First-principles data

formula  symmetry  method  remark  top zone-centre optical mode [cm^-1]  experiment
HfTl₂Br₂I₄  C2/m  PET-MAD-S 1.6 (machine-learned potential)  without LO-TO splitting  198  -
GaIn₃Se₂S₂  Pm  SevenNet-0+D3(BJ) (machine-learned potential)  without LO-TO splitting  286  -
Rb₂GeClBr₃  Immm  PET-OMat-S (machine-learned potential)  without LO-TO splitting  119  -
Zn₃Zr₂  Cmcm  DFT (PBEsol)  without LO-TO splitting  259  -
In₂VZr₃C₂  P3m1  DFT (PBEsol)  without LO-TO splitting  608  -
SrPtCuAs2  P4/nmm  PET-MAD-S 1.6 (machine-learned potential)  without LO-TO splitting  202  -
AgBSe₂  P1̄  PET-MAD-S 1.6+D3(BJ) (machine-learned potential)  without LO-TO splitting  855  -
Sn₄Ni₂Co  C2/m  SevenNet-0 (machine-learned potential)  without LO-TO splitting  220  -
NiPt₂Y₃  P2₁/m  DFT (PBEsol)  without LO-TO splitting  182  -
Ba5Mg  C2/m  MACE-MPA-0 (machine-learned potential)  without LO-TO splitting  144  -
ordered Mg₀.₈Zn₀.₂Se  I4̄m2  PET-OMat-S (machine-learned potential)  without LO-TO splitting  329  -
NiMgO₃  Pnma  DFT (PBEsol)  without LO-TO splitting  634  -
AlCu₄Pt₃  R3m  DFT (PBEsol)  without LO-TO splitting  362  -
Sn₅S₆  C2/m  DFT (PBEsol)  without LO-TO splitting  243  -
Zn₂Ca₃Ge₄  C2/m  DFT (PBEsol)  without LO-TO splitting  238  -
ZrAg2In  Fm-3m  PET-OMAD-S (machine-learned potential)  without LO-TO splitting  162  -
In₃CuPd₂La₃  P6̄2m  PET-OMAD-S (machine-learned potential)  without LO-TO splitting  161  -
Hg₂Cd₂MgS₅  I4̄m2  DFT (PBEsol)  without LO-TO splitting  346  -
MoCo2Pt  I-4m2  DFT (PBEsol)  without LO-TO splitting  236  -
Pd₂Pt₂Co  I4/mmm  PET-OMat-S (machine-learned potential)  without LO-TO splitting  233  -
CoMgB  P4/nmm  DFT (PBEsol)  without LO-TO splitting  549  -
Bi₆AuPd  R3̄  PET-OMAD-S (machine-learned potential)  without LO-TO splitting  142  -
InIr₈  I4/mmm  DFT (PBEsol)  without LO-TO splitting  206  -
Y₃CBi  P6₃/mmc  DFT (PBEsol)  without LO-TO splitting  622  -
MoGeO₂  R3̄m  PET-MAD-S 1.6 (machine-learned potential)  without LO-TO splitting  549  -
SrRu2O6  P63/mcm  DFT (PBEsol)  without LO-TO splitting  647  SrRu2O6 (layered hexagonal, Ru honeycomb, P-31m): highest zone-centre phonon 632.5 cm⁻¹ (powder, 300 K, polarized Raman)
CsIF  I4/mmm  SevenNet-l3i5+D3(BJ) (machine-learned potential)  without LO-TO splitting  245  -
AlAuScLi  F4̄3m  PET-OMat-S (machine-learned potential)  without LO-TO splitting  363  -
CuAgSb  I4/mmm  DFT (PBEsol)  without LO-TO splitting  176  -
ordered Hg₀.₅Zn₀.₅S  Pmc2₁  SevenNet-l3i5 (machine-learned potential)  without LO-TO splitting  291  -
La2AsSe  I41/amd  DFT (PBEsol)  without LO-TO splitting  179  -
CuV₅  Cmmm  MACE-MPA-0 (machine-learned potential)  without LO-TO splitting  229  -